Computed values

When Au₃TlS₂ (P3̄m1, No. 164) is calculated with r2SCAN+rVV10, the average volume per atom is 24.6 A^3/atom.
Measurements on Sn2S3 (Pnma) find a volume of 23.34 Å³/atom (diffraction). When ottemannite (Sn₂S₃) (Pnma, No. 62) is calculated with DFT (r2SCAN), the average volume per atom is 24.9 A^3/atom.
We ran r2SCAN+rVV10 on Bi₅HfSr₃ (P6₃/mcm, No. 193) and found that its average volume per atom is 31.6 A^3/atom.
We ran optB86b-vdW on CdI (P3̄m1, No. 164) and found that its average volume per atom is 37.3 A^3/atom.
We ran r2SCAN+rVV10 on Hg₂CsCl₅ (I4/mcm, No. 140) and found that its average volume per atom is 32.1 A^3/atom.
We ran vdW-DF3-opt2 on LuSeS2 (Cmcm) and found that its average volume per atom is 19.8 A^3/atom.
When SnSbTe (P-3m1) is calculated with DFT (r2SCAN), the average volume per atom is 31.2 A^3/atom.
We ran DFT (r2SCAN) on KPt₃C₇N₇ (C222₁, No. 20) and found that its average volume per atom is 18.8 A^3/atom.